Computed values

Formula & Symmetry & Case & Theory & Remark & Result & expt. \\
\hline
MgCdCu2O4 & Pm & Pm order with 46% unlike pairs & PET-OMat-S (machine-learned potential) & doubtful: it relaxed to a cell whose proportions differ from the given one's by over 8% & volume 13 Å³/atom & - \\
Na3VO4 & I-42m & - & DFT-PBE & - & calculated band gap 3.9 eV & - \\
ordered AlP0.6As0.4 & R3m & - & DFT-HSE06 & - & calculated band gap 2.0 eV & - \\
V3RuPd2As3 & Cm & - & DFT-PBE & - & volume 15 Å³/atom & - \\
CaZnRh4O8 & F-43m & - & MACE-MPA-0 (machine-learned potential) & - & shear modulus (Hill average) 28.96 GPa; Young's modulus (Hill average) 81.62 GPa; elastic constant C11 173.4 GPa; elastic constant C12 138.2 GPa; elastic constant C44 40.37 GPa & - \\
PbCdS2 & P4/mmm & at 3 GPa & CHGNet 0.3.0 (machine-learned potential) & - & volume 23 Å³/atom & - \\
PbSnO3 & P4mm & - & DFT-HSE06 & - & calculated smallest direct gap 3.833 eV & PbSnO3 (Fd-3m): band gap = 2.8 eV (powder, UV-vis diffuse reflectance) \\
KCaLuH6 & P-6m2 & - & DFT-PBEsol & - & density 4.212 g/cm³; mean distance to the nearest neighbour 2.233 Å; lattice constant a 5.838 Å; lattice constant c 3.475 Å; mean distance from the Ca site to its 6 nearest neighbours 2.230 Å & - \\
3C-SiC & F-43m & -1% biaxial strain in the (001) plane & PBE+D3(BJ) & - & energy relative to the unstrained cell 2.892 meV/atom; mean in-plane stress, positive in tension -4.479 GPa & - \\
InAlNSb & R3m & (0001) plane strained biaxially by -2% & DFT (LDA) & doubtful & mean Fermi velocity 4.385 10⁵ m/s; energy relative to the unstrained cell 6.400 meV/atom & - \\
Pb3TiZr2O9 & Cmmm & at 12 GPa & DFT (LDA) & doubtful: the result may have an error that comes from the set-up or the analysis & mean electron effective mass 0.37 m_e & - \\
In3GaSe3S & P3m1 & (0001) plane strained biaxially by -1.6% & PBE+D3(BJ) & without LO-TO splitting & highest zone-center phonon frequency 287 cm-1 & - \\